DFT results

crystal & space group & case & theory & result & experiment \\
\hline
CuC2N3 & Cmcm & Fe substituting for Cu, 1 in 6 & r²SCAN+D3(BJ) & unit cell dimension a 3.375 Å; lattice constant b 5.741 Å; unit cell dimension c 15.50 Å; avg. dopant–NN distance (2 neighbors) 1.889 Å; volume change per atom -1.364 % & - \\
EuSeO3Cl & Pnma, orthorhombic & - & DFT-PBEsol & unit cell dimension a 7.190 Å; lattice constant b 7.095 Å; unit cell dimension c 8.940 Å & - \\
Sn4CuAu2Co & P2/m, monoclinic & Cd substituting for Cu, substituted fraction x = 1/4 & DFT (r2SCAN) & unit cell dimension a 5.333 Å; lattice constant b 4.224 Å; unit cell dimension c 7.235 Å; avg. dopant–NN distance (8 neighbors) 2.843 Å; volume change per atom 2.471 % & - \\
Zr3Ge2 & P4/mbm, tetragonal & Hf substituting for Zr (6-fold site), doped with 8.33% hafnium & DFT (r2SCAN) & unit cell dimension a 7.207 Å; unit cell dimension c 3.740 Å; avg. dopant–NN distance (6 neighbors) 2.829 Å; volume change per atom -0.349 % & - \\
Cu2NiMo & P4mm, tetragonal & - & DFT (r2SCAN) & unit cell dimension a 2.593 Å; unit cell dimension c 7.261 Å; ρ_calc 9.580 g/cm^3; mean distance to the closest neighbouring atom 2.516 Å; separation of the closest pair of atoms 2.481 Å & - \\
Au3Cu & Pm-3m & Na substituting for Cu, 1 in 8 & DFT (r2SCAN) & unit cell dimension a 4.026 Å; avg. dopant–NN distance (12 neighbors) 2.889 Å; volume change per atom 1.079 % & - \\
Hf5Te4 & I4/m, tetragonal & Y substituting for Hf (12-fold site), doped with 20% yttrium & DFT (r2SCAN) & unit cell dimension a 11.06 Å; unit cell dimension c 3.737 Å; avg. dopant–NN distance (12 neighbors) 3.237 Å; volume change per atom 5.040 % & - \\
A15 SnMo3 & Pm-3n, cubic & Cd substituting for Sn, substituted fraction x = 1/8 & DFT (r2SCAN) & unit cell dimension a 5.089 Å; avg. dopant–NN distance (12 neighbors) 2.835 Å; volume change per atom -0.239 % & - \\
Ga3NiPt4Y2 & C222, orthorhombic & Al substituting for Pt (site 2 of 3), substituted fraction x = 1/12 & DFT (r2SCAN) & unit cell dimension a 5.683 Å; lattice constant b 5.713 Å; unit cell dimension c 10.97 Å; avg. dopant–NN distance (8 neighbors) 2.678 Å; volume change per atom 0.141 % & - \\
CuPt2Y & P4/mmm, tetragonal & Ni substituting for Pt, substituted fraction x = 1/16 & DFT (r2SCAN) & unit cell dimension a 4.113 Å; unit cell dimension c 3.919 Å; avg. dopant–NN distance (12 neighbors) 2.836 Å; volume change per atom -0.690 % & - \\
GaIn3Te3S & Cm, monoclinic & - & rev-vdW-DF2 & unit cell dimension a 7.248 Å; lattice constant b 4.192 Å; unit cell dimension c 17.17 Å; ρ_calc 5.330 g/cm^3; mean distance to the closest neighbouring atom 2.712 Å; mean interatomic distance between tellurium and its 3 nearest neighbouring atoms 2.796 Å & - \\
Pd4Te5S3 & P3m1, trigonal & - & r²SCAN+rVV10 & unit cell dimension a 3.891 Å; unit cell dimension c 19.84 Å & - \\
VTiC & R3m, rhombohedral & - & DFT (r2SCAN) & unit cell dimension a 3.003 Å; unit cell dimension c 13.86 Å; ρ_calc 5.103 g/cm^3; mean distance to the closest neighbouring atom 2.043 Å; separation of the closest pair of atoms 2.007 Å & - \\
VNbNa2S4 & P-6m2, hexagonal & - & DFT (r2SCAN) & unit cell dimension a 3.363 Å; unit cell dimension c 14.03 Å & - \\
AlGaO2 & R-3m, rhombohedral & - & DFT (r2SCAN) & unit cell dimension a 2.802 Å; unit cell dimension c 18.19 Å & - \\
YCaB2O6 & R-3, rhombohedral & Al substituting for B, substituted fraction x = 1/8 & DFT (r2SCAN) & unit cell dimension a 4.959 Å; unit cell dimension c 16.68 Å; avg. dopant–NN distance (3 neighbors) 1.841 Å; volume change per atom -3.929 % & - \\
Ga4ZnMn5 & P4/mmm, tetragonal & - & DFT (r2SCAN) & unit cell dimension a 2.693 Å; unit cell dimension c 18.68 Å; ρ_calc 7.590 g/cm^3; mean distance to the closest neighbouring atom 2.665 Å; separation of the closest pair of atoms 2.659 Å & - \\
Sc3BSn & R-3m & Pb substituting for Sn, 1 in 7 & DFT (r2SCAN) & unit cell dimension a 6.579 Å; unit cell dimension c 8.054 Å; avg. dopant–NN distance (12 neighbors) 3.300 Å; volume change per atom 0.220 % & - \\
PdPtSi & P4/nmm, tetragonal & Ga substituting for Si, substituted fraction x = 1/8 & DFT (r2SCAN) & unit cell dimension a 3.807 Å; unit cell dimension c 6.254 Å; avg. dopant–NN distance (9 neighbors) 2.658 Å; volume change per atom 0.390 % & - \\
B2 VRu & Pm-3m & - & DFT-PBEsol & unit cell dimension a 2.971 Å; ρ_calc 9.629 g/cm^3; mean distance to the closest neighbouring atom 2.573 Å; mean interatomic distance between vanadium and its 8 nearest neighbouring atoms 2.573 Å & a = 3 Å (diffraction) \\
Sr2CuZn7 & C222 & - & DFT (r2SCAN) & unit cell dimension a 6.183 Å; lattice constant b 6.212 Å; unit cell dimension c 10.28 Å & - \\
In3Sc2Y3N8 & Cm, monoclinic & - & DFT (r2SCAN) & unit cell dimension a 21.69 Å; lattice constant b 3.350 Å; unit cell dimension c 5.776 Å & - \\
V3NbTa4C8 & Pmm2, orthorhombic & P substituting for C (site 4 of 6), substituted fraction x = 1/16 & DFT (r2SCAN) & unit cell dimension a 3.140 Å; lattice constant b 8.771 Å; unit cell dimension c 6.244 Å; avg. dopant–NN distance (6 neighbors) 2.378 Å; volume change per atom 3.212 % & - \\
Ni12Zr & C2/m, monoclinic & - & DFT (r2SCAN) & unit cell dimension a 9.256 Å; lattice constant b 8.018 Å; unit cell dimension c 4.630 Å & - \\